DFT results

Calculations on FeCu$_{3}$ (space group I4/mmm) with PBEsol yield a lowest optical phonon at the zone centre (negative if imaginary) of 194.5 cm⁻¹.

With PET-OMat-S (machine-learned potential), we obtain for AuPd2In2 (space group I4mm) a volume of 19.1 Å³ per atom.

With r²SCAN+D3(BJ), we obtain for AuCu (space group Pm$\bar{3}$m) (+1.2% biaxial strain in the (001) plane) a density of states within about 0.2 eV of the Fermi level of 0.291 states/eV per atom and a mean Fermi velocity of 11.16 10⁵ m/s.

With MACE-MPA-0 (machine-learned potential), we obtain for Zr$_{4}$Ag$_{3}$Au$_{5}$ (space group I4mm) a volume of 19.3 Å³ per atom.

Calculations on LaPt5 (space group R3m) with PBEsol yield a volume of 17.7 Å³ per atom. As measured, LaPt5 (P6/mmm) has a volume of 18.42 Å³/atom (diffraction).

Calculations on KNaBeGeI6 (space group R3) with r2SCAN yield a formation energy of -1.03 eV per atom.

Calculations on Na$_{9}$NTe$_{3}$ (space group Pm$\bar{3}$m) with PET-MAD-S 1.6 (machine-learned potential) yield a lowest optical phonon at the zone centre (negative if imaginary) of 76.20 cm⁻¹.

With r2SCAN, we obtain for TaPd (space group P4/nmm) (-1% uniaxial strain along [100]) a volume of 16.4 Å³ per atom.

Calculations on Mo$_{2}$S$_{2}$SeTe (space group P3m1) (-3% biaxial strain in the (0001) plane) with r²SCAN+rVV10 yield a volume of 19.4 Å³ per atom.

With HISS, we obtain for Cu$_{2}$CoAl$_{4}$ (space group P4/mmm) a volume of 13.5 Å³ per atom.

Calculations on Tl8Al (space group I4/mmm) with rev-vdW-DF2 (remark: doubtful: it includes the strain energy of another functional's geometry) yield a formation energy of 0.09 eV per atom.

Calculations on MgCd$_{4}$S$_{4}$Te (space group I$\bar{4}$m2) with HSE06 yield a computed smallest direct gap of 1.624 eV.

Calculations on Mg6S4SeTe (space group Cm) with PET-OMat-S (machine-learned potential) yield a lowest optical phonon at the zone centre (negative if imaginary) of 43.82 cm⁻¹.

Calculations on SrCu$_{6}$F$_{8}$ (space group R$\bar{3}$) (+1.5% biaxial strain in the (0001) plane) with HSE06 yield a computed band gap of 1.90 eV.

Calculations on ordered GaP$_{0.2}$As$_{0.8}$ (space group Imm2) (+3% biaxial strain in the (001) plane) with GFN1-xTB (tight binding) yield an energy relative to the unstrained cell of 10.71 meV/atom and a mean in-plane stress, positive in tension of 2.333 GPa.

With PBEsol, we obtain for spinel CoFe2O4 (space group Fd-3m) a density of states within about 0.4 eV of the Fermi level of 0.802 states/eV per atom, a spin polarisation near the Fermi level of -93.22 % and a largest spin moment on one atom of 2.193 μB.

Calculations on Ag2Ga2SSe3 (space group P1) with r2SCAN yield a lattice constant a of 5.880 Å, a lattice constant b of 6.007 Å, a lattice constant c of 6.842 Å, a density of 5.428 g/cm³ and a mean distance to the nearest neighbour of 2.400 Å.

Calculations on InGa6Sb5As2 (space group R3m) (+1.5% biaxial strain in the (0001) plane) with r2SCAN yield a strain normal to the (0001) plane of -0.691 %.

With r2SCAN, we obtain for MgCdHg4S6 (space group Cm) (-1.6% uniaxial strain along [100]) a hole mass (harmonic mean over directions) of 0.283 m_e, an energy relative to the unstrained cell of 0.958 meV/atom and a uniaxial stress, positive in tension of -0.704 GPa.

Calculations on Ga$_{2}$ScB$_{3}$N$_{6}$ (space group P$\bar{6}$2m) (on the lattice of Ga2AlB3N6) with HSE06+D3 yield a mean distance to the nearest neighbour of 1.658 Å and a mean distance from the Sc site to its 3 nearest neighbours of 1.764 Å.

Calculations on C14 TiCr$_{2}$ (at 9 GPa) with PBEsol yield a density of states within about 0.4 eV of the Fermi level of 0.723 states/eV per atom.

Calculations on ordered In$_{0.8}$Ga$_{0.2}$N (space group I$\bar{4}$) with PET-OMat-S (machine-learned potential) (remark: without LO-TO splitting) yield a highest zone-center phonon frequency of 571 cm⁻¹.

With SCAN0, we obtain for CsHgGaF$_{6}$ (space group P312) (+4.5% shear strain between [11-20] and [1-100]) a computed smallest direct gap of 6.214 eV.

Calculations on Ti$_{3}$Co$_{2}$Cu$_{2}$ (space group I4/mmm) (at 3 GPa) with r2SCAN (remark: doubtful: two programs disagree under PBEsol) yield a density of states within about 0.2 eV of the Fermi level of 0.682 states/eV per atom.